| compound | symmetry | system | experiment | theory | remark | elastic Debye temperature θD [K] |
|---|---|---|---|---|---|---|
| YMgNaI6 | P312 | - | - | DFT (PBEsol) | - | 124.2 |
| InFe4Ti | F-43m | - | - | DFT (r2SCAN) | doubtful | 443.1 |
| NbTaHf | P3m1 | - | NbTaHf (alloy, Im-3m): Debye temperature 189 K (calorimetric, relaxation calorimetry) | DFT (r2SCAN) | - | 235.5 |
| La4SiGe3 | Cm | - | - | DFT (r2SCAN) | - | 283.3 |
| BaAgNaSe2 | Cmme | - | - | DFT (PBEsol) | - | 197.2 |
| Li2MgY3S6 | C2/m | - | - | hybrid DFT (HSE06) | - | 413.9 |
| In3PAs2 | I-4m2 | - | - | DFT (r2SCAN) | - | 265.3 |
| strontium aluminum niobate | C2/m | using the Sr2TiNbO6 cell parameters | - | DFT (PBEsol) | - | 595.9 |
| PbCdTe2 | P4/mmm | - | - | optB88-vdW | - | 177.5 |
| RbPH | P1 | using the CsPH cell parameters | - | DFT (r2SCAN) | - | 148.7 |
| HgPb2SSe2 | Cmc2_1 | - | - | DFT (r2SCAN) | - | 142.7 |
| hcp aluminum | P6_3/mmc | - | Al (fcc, Fm-3m): Debye temperature 390 K (calorimetric, approximate) | PET-MAD-S 1.6 (machine-learned potential) | - | 435.3 |
| AuNiCr2 | P4/mmm | - | - | PET-OMat-S (machine-learned potential) | - | 417.1 |
| ZnCu2Ca2 | Immm | - | - | DFT (PBEsol) | - | 254.2 |
| AlZnCu4 | C2/m | - | - | DFT (PBEsol) | - | 342.6 |
| TiAl3-type InPd3 | I4/mmm | - | - | hybrid DFT (HSE06) | - | 270.4 |
| Al4Ag5 | I4/mmm | - | - | PET-MAD-S 1.6 (machine-learned potential) | - | 219.8 |
| Ta5Zr3N6 | C2/m | using the Ta5Nb3N6 cell parameters | - | DFT (r2SCAN) | - | 507.1 |
| Co2TaMg | Fm-3m | - | - | DFT (PBEsol) | - | 406.2 |
| AuMoZr2 | P4/mmm | - | - | DFT (PBEsol) | - | 256.9 |
| NbAs | Cmcm | - | NbAs (Weyl semimetal phase, I41md): Debye temperature 450 K (single crystal, calorimetric, thermal relaxation calorimetry) | DFT (r2SCAN) | - | 444.3 |
| RhKS2 | R3m | - | - | DFT (r2SCAN) | - | 365.2 |
| HfWNb2O8 | Cmmm | - | - | DFT (PBEsol) | - | 504.6 |
| MgAg2HfSe4 | I-4 | - | - | DFT (r2SCAN) | - | 154.2 |